Computed values

formula & space group & system & theory & result & observed \\
\hline
B3 MgTe & - & - & PBEsol & ν (Hill average) 0.355; polycrystalline longitudinal sound velocity 3.711 km/s; polycrystalline shear wave velocity 1.757 km/s; Debye temperature from elastic constants 182.7 K & - \\
Ba2ZrNbO6 & Fm-3m & - & PBEsol & ν (Hill average) 0.270; polycrystalline longitudinal sound velocity 6.787 km/s; polycrystalline shear wave velocity 3.812 km/s; Debye temperature from elastic constants 522.2 K & - \\
AuCu3-type YSn$_3$ & - & - & r2SCAN & ν (Hill average) 0.363; polycrystalline longitudinal sound velocity 3.519 km/s; polycrystalline shear wave velocity 1.629 km/s; Debye temperature from elastic constants 184.7 K & Debye temperature = 210 K (calorimetric) \\
Cs-Bi compound Cs$_3$Bi & No. 225 & - & r2SCAN & ν (Hill average) 0.300 & - \\
L12 Mg$_3$Sn & - & - & PBE & ν (Hill average) 0.272; polycrystalline longitudinal sound velocity 4.579 km/s; polycrystalline shear wave velocity 2.564 km/s; Debye temperature from elastic constants 300.6 K & - \\
LiCa2ReO6 & Fm-3m & - & PBEsol & ν (Hill average) 0.273; polycrystalline longitudinal sound velocity 5.884 km/s; polycrystalline shear wave velocity 3.287 km/s; Debye temperature from elastic constants 488.1 K & - \\
C15 SrPt$_2$ & - & at the lattice parameters of BaPt$_2$ & PBEsol & ν (Hill average) 0.300; polycrystalline longitudinal sound velocity 3.616 km/s; polycrystalline shear wave velocity 1.933 km/s; Debye temperature from elastic constants 234.9 K & - \\
Ga$_4$Sb$_3$P & No. 215 & - & r2SCAN & ν (Hill average) 0.238; theoretical Vickers hardness (H$_v$, empirical model) 5.760 GPa; polycrystalline longitudinal sound velocity 4.580 km/s; polycrystalline shear wave velocity 2.686 km/s; Debye temperature from elastic constants 297.4 K & - \\
Zr2SiN4 & Fd-3m & - & r2SCAN & ν (Hill average) 0.253; polycrystalline longitudinal sound velocity 8.984 km/s; polycrystalline shear wave velocity 5.168 km/s; Debye temperature from elastic constants 750.2 K & - \\
SnC (tin carbide) & No. 216 & at the lattice parameters of TiC & optB88-vdW & ν (Hill average) 0.344; polycrystalline longitudinal sound velocity 7.226 km/s; polycrystalline shear wave velocity 3.527 km/s; Debye temperature from elastic constants 498.9 K & - \\
Ba$_4$Se$_3$S & No. 221 & - & LAK & ν (Hill average) 0.254; polycrystalline longitudinal sound velocity 3.967 km/s; polycrystalline shear wave velocity 2.277 km/s; Debye temperature from elastic constants 226.2 K & - \\
Ba$_2$TaTiO$_6$ (barium tantalum titanium oxide) & No. 225 & - & PBE & ν (Hill average) 0.248; polycrystalline longitudinal sound velocity 6.333 km/s; polycrystalline shear wave velocity 3.665 km/s; Debye temperature from elastic constants 508.0 K & - \\
cubic perovskite PbTiO$_3$ & - & - & r2SCAN & ν (Hill average) 0.273; polycrystalline longitudinal sound velocity 6.324 km/s; polycrystalline shear wave velocity 3.534 km/s; Debye temperature from elastic constants 509.1 K & PbTiO3 (tetragonal perovskite, P4mm): Poisson's ratio = 0.2; PbTiO3 (P4mm): Debye temperature = 337 K (polycrystal, calorimetric, specific heat) \\
VNiAs & F-43m & on the lattice of VNiSb & PBEsol & ν (Hill average) 0.348; polycrystalline longitudinal sound velocity 4.097 km/s; polycrystalline shear wave velocity 1.979 km/s; Debye temperature from elastic constants 260.6 K & - \\
L12 YAl$_3$ & - & - & LDA & ν (Hill average) 0.183; polycrystalline longitudinal sound velocity 6.761 km/s; polycrystalline shear wave velocity 4.209 km/s; Debye temperature from elastic constants 523.2 K & - \\
rock-salt RbF & - & - & PBEsol & ν (Hill average) 0.287; polycrystalline longitudinal sound velocity 3.507 km/s; polycrystalline shear wave velocity 1.918 km/s; Debye temperature from elastic constants 227.1 K & Poisson's ratio = 0.276 (298.15 K), longitudinal speed of sound = 3.416 km/s (rock salt, 295 K, Hill average of single-crystal constants, ultrasonic pulse), transverse speed of sound = 1.828 km/s (rock salt, 295 K, Hill average of single-crystal constants, ultrasonic pulse), Debye temperature = 212 K (NaCl structure, 298 K, from elastic constants, from room-temperature elastic constants) \\